Crystal	Space group	Case	Method	Computed energy gap [eV]	expt.
MoWTe<sub>2</sub>Se<sub>2</sub>	-	two-dimensional (2D) nanosheet	HSEsol	0.0	-
HfZrTi2O8	C2	-	HSEsol	4.0	-
zinc-blende SiGe	F-43m	(110) surface, 5.9 Å film, hydrogen-capped	HSE06@PBE	2.2	Si0.5Ge0.5 (alloy, amorphous): optical gap = 1.43 eV (film, hydrogenated a-Si,Ge:H, about 50 at.% Ge, magnetron sputtered, Tauc plot)
Al<sub>4</sub>Sb<sub>3</sub>Bi	P-4m2	-	HSE06@PBE	1.4	-
BiCdO<sub>2</sub>Br	P2<sub>1</sub>/m	(010) surface plane, d<sub>slab</sub> = 8.4 Å	r2SCAN+D4	3.3	BiCdO2Br (alloy, I4/mmm): band gap = 2.76 eV (nanostructure, diffuse reflectance)
monoclinic ordered In0.6Al0.2Ga0.2P0.6As0.4	Cm, No. 8	-	HSE06@PBE	1.2	-
Si<sub>3</sub>Ge<sub>2</sub>Sn	Imm2	(010) surface plane, d<sub>slab</sub> = 6.0 Å, hydrogen termination	DFT (PBEsol)	1.0	-
molybdenum silicide (MoSi)	P2<sub>1</sub>3	-	r2SCAN meta-GGA	0.0	-